- WCr2PtP (P4/mmm): MACE-MPA-0 (machine-learned potential) formation energy 0.44 eV atom⁻¹
- C₂H₆Mg (P2₁/c): DD-r²SCANH calculated minimum direct energy gap 6.416 eV
- BaMg₆Ag₂Au₂ (Amm2): PET-OMAD-S (machine-learned potential) formation energy -0.37 eV atom⁻¹
- MnFe4Pt3 (Pmm2): MACE-MPA-0 (machine-learned potential) (remark: not the ground state) mean atomic volume 13.8 Å³/atom
- MnFeCo₂Ni₆ (P2₁/m): DFT-PBEsol calculated band-gap energy 0.00 eV
- NbSbO₅ (P4/nmm), cell parameters taken from NbVO₅: DFT-r2SCAN single-crystal elastic constant C33 132.4 GPa, single-crystal elastic constant C44 45.57 GPa, Poisson's ratio νH in the Hill approximation 0.366, longitudinal wave speed cL in a polycrystal 5.808 km/s, transverse elastic wave velocity in the polycrystal 2.667 km/s, Debye temperature (elastic) 376.8 K
- Zn₃Sn₃Se₄Te₂ (C2/m): DFT-r2SCAN average nearest-neighbor distance at the 6-coordinate Zn site 2.939 Å
- Pb₂TiO₄ (I4/mmm): MACE-MPA-0 (machine-learned potential) formation energy -2.05 eV atom⁻¹
- YFe₂CoC (P4/mmm): DFT-r2SCAN (remark: doubtful: two programs disagree under PBEsol) net magnetization 1.18 μB/atom
- Zr₁₀CrW (P1̄): PET-OMat-S (machine-learned potential) min. optical phonon freq. at Γ (imag. as negative) 47.16 cm-1
- 2H-YCuO2 (P63/mmc), +2.4% biaxial strain in the (10-10) plane, other dimensions held: DFT-PBEsol calculated minimum direct energy gap 2.550 eV
- BaZnSi (P6₃/mmc), (101̄0) plane strained biaxially by -1.2%: DFT-r2SCAN mean atomic volume 26.4 Å³/atom; vs experiment: unstrained BaZnSi (P63/mmc): volume 26.90 Å³/atom (diffraction)
- Sc₃CoAu₂ (P4/mmm): MACE-MPA-0 (machine-learned potential) mean atomic volume 18.2 Å³/atom
- YMn₃Ni₂ (P6/mmm): PET-OMat-S (machine-learned potential) (remark: not the ground state) single-crystal elastic constant C11 78.95 GPa, single-crystal elastic constant C12 78.56 GPa, single-crystal elastic constant C13 66.21 GPa, single-crystal elastic constant C33 164.9 GPa, single-crystal elastic constant C44 63.23 GPa
- ordered In₀.₂₅Ga₀.₇₅N (R3m), cell parameters taken from InAl₃N₄: DFT-r2SCAN VRH shear modulus G 86.79 GPa, E_Hill 231.6 GPa, single-crystal elastic constant C11 376.2 GPa, single-crystal elastic constant C12 164.9 GPa, single-crystal elastic constant C13 142.2 GPa
- RaAgSF (P4/nmm), -1.5% [001] uniaxial strain: DFT-HSE06 calculated band-gap energy 2.30 eV
- Y₂NiGe₆ (Amm2): DFT-PBEsol mean atomic volume 18.6 Å³/atom
- Ag₂InSn (P2₁/m): DFT (LDA) mean atomic volume 20.4 Å³/atom
- Zn₅Hg₂Se₇ (R3m): PET-OMat-S (machine-learned potential) single-crystal elastic constant C44 20.07 GPa, Poisson's ratio νH in the Hill approximation 0.309, longitudinal wave speed cL in a polycrystal 3.655 km/s, transverse elastic wave velocity in the polycrystal 1.923 km/s, Debye temperature (elastic) 217.3 K
- UCo₂ (Fd3̄m): SevenNet-0 (machine-learned potential) formation energy -0.30 eV atom⁻¹
- wolframite-type MnMoO₄ (P2/c): PBEsol+DMFT (remark: not the ground state) maximum PM-phase persistent d-shell moment 4.751 μB, max. d-shell μ_inst 4.778 μB
- NaScTi₂O₆ (R3): WC calculated minimum direct energy gap 3.290 eV
- ordered Cd₀.₂₅Zn₀.₇₅O (P4̄m2), (001) plane strained biaxially by -1.5%: PBE0 calculated minimum direct energy gap 2.466 eV, median optical transition energy 9.560 eV; vs experiment: Cd0.25Zn0.75O (alloy, P63mc): band gap 2.46 eV (film, near-band-edge luminescence)
- MgSc₃Pt₂ (P4/mmm), cell parameters taken from MgSc₃Ni₂: DFT (LDA) DOS near EF (about ±0.2 eV) 0.900 states/eV per atom
- In₆CN₂ (C2/m): DFT-r2SCAN compression modulus 87 GPa
- SiTe₂ (Pa3̄), +1.6% [111] uniaxial strain: OFR2 DOS near EF (about ±0.4 eV) 0.584 states/eV per atom
- CoGaAl2 (Cmcm), -3% biaxial strain in the (010) plane, other dimensions held: r²SCAN+rVV10 DOS near EF (about ±0.2 eV) 0.314 states/eV per atom, E(ε) − E(0) 22.39 meV atom⁻¹, mean in-plane stress σ∥ (positive = tensile) -9.466 GPa
- Mg2HgZn2Se5 (I-4m2): PET-OMat-S+D3(BJ) (machine-learned potential) single-crystal elastic constant C44 25.29 GPa, Poisson's ratio νH in the Hill approximation 0.349, longitudinal wave speed cL in a polycrystal 3.920 km/s, transverse elastic wave velocity in the polycrystal 1.889 km/s, Debye temperature (elastic) 215.5 K
- Al₄N₃As (Cm): SCAN calculated band-gap energy 0.00 eV
- PdO2F2 (P-1), +2.4% biaxial strain in the (100) plane, other dimensions held: HSE06+D3(BJ) calculated minimum direct energy gap 2.147 eV
- ScPt₅In₂ (I4/mmm), (001) plane strained biaxially by -1.5%: DFT-PBEsol mean atomic volume 16.2 Å³/atom
- V₃Cr₂ (R3̄m): DFT-PBEsol mean atomic volume 12.1 Å³/atom